Calculated properties

1. tetragonal Mg6CuGa [No. 139]: HSE06 calculated band gap 0.00 eV
2. ZrTi2Al4 [I4/mmm]: PET-OMAD-S (machine-learned potential) E_f -0.43 eV atom⁻¹
3. monoclinic GaAl3N4 [No. 12], -3% biaxial strain in the (001) plane, other dimensions held: HSE06 calculated band gap 4.91 eV; vs lab value: Al0.75Ga0.25N (alloy, wurtzite, P63mc): band gap 5.25 eV (film, 300 K, deep-UV photoluminescence)
4. tetragonal LaFeGe3 [No. 107], -0.75% biaxial strain in the (001) plane: PBEsol volume per atom 18.1 A^3/atom; vs lab value: unstrained LaFeGe3 (I4mm): volume 19.01 Å³/atom (295 K, diffraction)
5. monoclinic Pb2Ca2IBr7 [No. 8]: r2SCAN+D3(BJ) volume per atom 35.4 A^3/atom
6. tetragonal Ta2Ru3Al [No. 123]: PBEsol product of resistivity and electron mean free path in the ab plane 8.704 10⁻¹⁶ Ω m², ρ_0λ along c 60.91 10⁻¹⁶ Ω m², ν_VRH 0.343, speed of sound (longitudinal, polycrystalline) 5.362 km s⁻¹, transverse wave speed c_T in a polycrystalline solid 2.624 km s⁻¹, Θ_D (elastic) 357.9 K
7. monoclinic SrBi2O4 [No. 12], +2% uniaxial strain along [001]: RS-DDH+SOC calculated band gap 4.12 eV
8. orthorhombic Ag2SO2 [No. 43]: HSE06 (remark: doubtful) calculated band gap 0.58 eV
9. orthorhombic ScPt2Ni [No. 65]: MS-B86bl density of states within about 0.4 eV of the Fermi energy 0.520 states/eV per atom, spin polarization P close to the Fermi level -45.11 %, maximum spin magnetic moment on a single atom 0.570 μB
10. orthorhombic HgCdSeTe [No. 24]: r2SCAN volume per atom 32.3 A^3/atom
11. tetragonal AgGaSiSe4 [No. 82]: r2SCAN (remark: without LO-TO splitting) highest phonon wavenumber at q = 0 (without LO–TO splitting) 408 1/cm
12. orthorhombic Eu2CdBi2 [No. 36]: r2SCAN volume per atom 33.5 A^3/atom
13. monoclinic Co2B (dicobalt boride) [No. 12]: PBEsol+DMFT long-time d-shell moment in the paramagnet (maximum over sites) 0.517 μB, largest instantaneous d-electron local moment 1.507 μB, ratio of the quasiparticle effective mass to the band mass 1.826
14. trigonal In2GaAlN4 [No. 156]: PBEsol volume per atom 13.1 A^3/atom
15. tetragonal Y2CuAgC [No. 123]: r2SCAN calculated density 6.358 g/cm3, average nearest-neighbor distance 2.385 angstrom, cell parameter a 4.972 angstrom, lattice parameter c 3.817 angstrom, mean Cu-site bond distance (CN = 2) 1.909 angstrom
16. orthorhombic Ti2TaAl3 [No. 65]: LDA density of states within about 0.2 eV of the Fermi energy 0.696 states/eV per atom
17. orthorhombic Ti4ZnCoN2 [No. 38], +2.4% biaxial strain in the (010) plane, other dimensions held: r2SCAN lowest zone-center optical phonon frequency (negative if imaginary) -57.23 1/cm
18. In3Al2N5 [Imm2]: LDA (remark: doubtful: it includes the strain energy of another functional's geometry) E_f -0.78 eV atom⁻¹
19. cubic Ca3PbO5 [No. 215]: PBEsol E_f -2.11 eV atom⁻¹
20. cubic CaLaAu2 [No. 225]: r2SCAN+rVV10 volume per atom 24.9 A^3/atom
21. Ca4Sn2SeS7 [Pm]: LDA E_f -1.54 eV atom⁻¹
22. triclinic CuNbVO6 [No. 1]: PBEsol lowest zone-center optical phonon frequency (negative if imaginary) 94.63 1/cm
23. trigonal Ga3Pt2 [No. 164]: PBEsol lowest zone-center optical phonon frequency (negative if imaginary) 85.39 1/cm
24. triclinic Ca6AlGa3As8 [No. 1]: SCAN (remark: doubtful: it includes the strain energy of another functional's geometry) E_f -1.00 eV atom⁻¹
25. LiAgPbSnS2Se2 [P1]: WC (remark: doubtful: it includes the strain energy of another functional's geometry) E_f -0.51 eV atom⁻¹
26. monoclinic NbW2S4 [No. 12]: PBEsol volume per atom 16.1 A^3/atom
27. Mg2STe [I-42d]: HSE06 calculated direct gap E_g,dir 3.352 eV
28. triclinic GaCl2I [No. 2]: r2SCAN+D3(BJ) (remark: without LO-TO splitting) highest phonon wavenumber at q = 0 (without LO–TO splitting) 419 1/cm
29. Pb2BiSbSe5 [Cm], on the lattice of Sn2BiSbSe5: MS-B86bl calculated direct gap E_g,dir 0.398 eV
30. monoclinic Sr2SiF8 [No. 12]: r2SCAN+D3(BJ) E_f -3.92 eV atom⁻¹
31. MgIrRhAl [F-43m]: MACE-MPA-0 (machine-learned potential) volume per atom 14.3 A^3/atom
32. tetragonal CsPb2F5 [No. 139], -0.8% uniaxial strain along [100]: WC E(ε) − E(0) 0.247 meV/atom, uniaxial normal stress (compression negative) -0.586 GPa